Benchmark for Fe2BP3O12 (P63/m)

Lattice constant c
- experiment: 7.409 Å (hexagonal)
- experiment: 7.416 Å (293 K, diffraction)
- calculated, PBE+U: 7.544 Å
- calculated, DFT-PBEsol: 7.439 Å
- calculated, vdW-DF3-opt2: 7.447 Å
- calculated, DFT (LDA): 7.331 Å
- calculated, DFT (r2SCAN): 7.431 Å
- calculated, BLYP: 7.6 Å
- calculated, DFT-PBE: 7.534 Å
- calculated, hybrid DFT (HSE06): 7.441 Å
- calculated, r²SCAN+rVV10: 7.403 Å
- calculated, r²SCAN+D4: 7.407 Å
- calculated, vdW-DF2: 7.597 Å
- calculated, PBE0: 7.44 Å
- calculated, BEEF-vdW: 7.561 Å
- calculated, optB88-vdW: 7.47 Å

Volume
- experiment: 11.52 Å³/atom (293 K, diffraction)
- experiment: 11.49 Å³/atom (293 K, diffraction)
- calculated, DFT-PBE: 12.04 Å³/atom
- calculated, vdW-DF2: 12.21 Å³/atom
- calculated, rVV10: 11.75 Å³/atom
- calculated, rev-vdW-DF2: 11.61 Å³/atom
- calculated, DFT (r2SCAN): 11.54 Å³/atom
- calculated, RPBE: 12.52 Å³/atom
- calculated, DFT-PBEsol: 11.61 Å³/atom
- calculated, revTPSS: 11.8 Å³/atom
- calculated, DFT (LDA): 11.15 Å³/atom
- calculated, hybrid DFT (HSE06): 11.71 Å³/atom
- calculated, r²SCAN0: 11.41 Å³/atom
- calculated, PBE0: 11.7 Å³/atom
- calculated, BLYP: 12.43 Å³/atom
- calculated, r²SCAN+U: 11.56 Å³/atom

Density
- experiment: 3.263 g/cm³ (hexagonal, single crystal, calculated from X-ray cell)
- calculated, r²SCAN+U: 3.25 g/cm³

Lattice constant a
- experiment: 8.031 Å (293 K, diffraction)
- calculated, r²SCAN+D4: 7.993 Å
- calculated, RPBE: 8.255 Å
- calculated, hybrid DFT (HSE06): 8.087 Å
- calculated, DFT (LDA): 7.953 Å
- calculated, DFT (r2SCAN): 8.035 Å
- calculated, r²SCAN+U: 8.037 Å
- calculated, AM05: 8.104 Å
- calculated, PBE0: 8.084 Å
- calculated, LAK: 8.044 Å
- calculated, r²SCAN+rVV10: 7.978 Å
- calculated, DFT-PBEsol: 8.056 Å
- calculated, DFT-PBE: 8.15 Å
- calculated, optB88-vdW: 8.038 Å
- calculated, revPBE: 8.235 Å